PET-OMAD-S (machine-learned potential) predicts that Au3In4 (space group Cmmm) (remark: doubtful: it relaxed to a cell whose proportions differ from the given one's by over 8%; without LO-TO splitting) has a top optical phonon of 156 cm-1. GGA-PBEsol gives SrO2 (space group Immm) (at 2.5 GPa) (remark: without LO-TO splitting) a top optical phonon of 904 cm-1. Measurements on SrO2 (I4/mmm) at ambient pressure find a highest zone-centre phonon of 865 cm⁻¹ (powder, Raman). BEEF-vdW gives Ni2In (space group Fd-3m) (remark: without LO-TO splitting) a top optical phonon of 306 cm-1. PET-MAD-S 1.6 (machine-learned potential) predicts that Be4ZrTi (space group Immm) (-1% biaxial strain in the (001) plane) (remark: without LO-TO splitting) has a top optical phonon of 607 cm-1. rev-vdW-DF2 predicts that HgTe (space group F-43m) (+2% uniaxial strain along [111], other dimensions held) (remark: without LO-TO splitting) has a top optical phonon of 100 cm-1. Experimentally, HgTe (zinc blende, F-43m) has a highest zone-centre phonon of 116 cm⁻¹ (film, 1.5 K, resonant Raman scattering). PET-MAD-S 1.6 (machine-learned potential) predicts that Ge2Sn4SiC (space group Amm2) (uniaxial strain ∥ [100]: -0.8%) (remark: without LO-TO splitting) has a top optical phonon of 513 cm-1. SevenNet-l3i5 (machine-learned potential) gives Ba4Zr3PbO12 (space group Im-3m) (uniaxial strain ∥ [111]: +1.6%) (remark: without LO-TO splitting) a top optical phonon of 726 cm-1. r²SCAN gives CsTlIn2Br4 (space group P2/m) (remark: without LO-TO splitting) a top optical phonon of 98 cm-1.